Calculated properties

Task: estimate the HSE06 result for MgSn4Se5 [R-3m].
Answer: calculated energy gap 0.00 eV

Q: What does HSE06 give for MgMn7S4Se4 [P3m1] (remark: not the ground state)?
A: The calculated energy gap is 1.87 eV.

Q: What does HSE12 give for copper germanium sulfide (Cu2GeS3) [Cm]?
A: The calculated energy gap is 0.00 eV.
As measured, Cu2GeS3 (Cc) has a band gap of 1.59 eV (exciton photoluminescence).

Q: What does LDA give for V3Pd7 [C2/m] (alternating spin-up and spin-down (010) planes)?
A: The calculated energy gap is 0.00 eV.

Q: What does HSE06 give for In2Al5P3Sb4 [R3m]?
A: The calculated energy gap is 0.43 eV.

Q: What does HSE06+D3(BJ) give for Nb2ZrSeTe5 [P3m1] (+1.2% biaxial strain parallel to (0001))?
A: The calculated energy gap is 0.00 eV.

Task: estimate the HSE06 result for BaSr2Ti3O9 [P-3m1] (uniaxial [11-20] strain of +0.8%).
Answer: calculated energy gap 3.23 eV

Q: What does r2SCAN give for SnGe2SiSe8 [P-4] (+0.5% biaxial strain parallel to (100))?
A: The calculated energy gap is 2.03 eV.

Q: What does HISS give for Ca2MgPt4Ge3 [P-4m2]?
A: The calculated energy gap is 0.00 eV.

Task: estimate the PBEsol result for VAlF5 [Immm].
Answer: calculated energy gap 0.81 eV

Task: estimate the r2SCAN result for Cr4PtPdNi2 [Cmmm] (at 10 GPa).
Answer: calculated energy gap 0.00 eV

Q: What does HSEsol+SOC give for V2ReS6 [Cm] (uniaxial [010] strain of -1.5%)?
A: The calculated energy gap is 0.00 eV.

Task: estimate the HSE06 result for Ba2Lu2S5 [Ima2].
Answer: calculated energy gap 3.02 eV

Q: What does MN12-SX give for carbon ditelluride (CTe2) [P4_2/mnm] (at 4 GPa)?
A: The calculated energy gap is 0.21 eV.

Q: What does HSE06 give for La2Fe17 [R-3m] (+1% biaxial strain parallel to (0001))?
A: The calculated energy gap is 0.00 eV.

Task: estimate the r2SCAN result for Au5Cu3 [I4mm] (at 2 GPa).
Answer: calculated energy gap 0.00 eV

Q: What does HSE06 give for SiGeC2 [P3m1]?
A: The calculated energy gap is 2.62 eV.

Task: estimate the HSE06 result for Sr3Hf2Se7 [I4/mmm] (on the lattice of Ba3Hf2Se7).
Answer: calculated energy gap 0.93 eV

Q: What does GLLB-SC give for SnGeSSe [Pm] (sheared by +2.25% between the [100] and [001] axes)?
A: The calculated energy gap is 0.68 eV.

Task: estimate the PBEsol+DMFT result for LiNbTe2 [P6_3/mmc].
Answer: calculated energy gap 0.56 eV

Task: estimate the HSE06 result for CaFeOTe [P21/m] (-1% biaxial strain in the (001) plane).
Answer: calculated energy gap 2.54 eV

Task: estimate the HSE06 result for Mg2PtPd3 [Cmmm] (+2.25% biaxial strain parallel to (001)).
Answer: calculated energy gap 0.00 eV

Task: estimate the GW (G₀W₀@r2SCAN) result for C2H6Zn [P2_1/c] (at 4 GPa).
Answer: calculated energy gap 6.02 eV

Task: estimate the HSE06 result for Li2GeSe3 [Imm2].
Answer: calculated energy gap 1.54 eV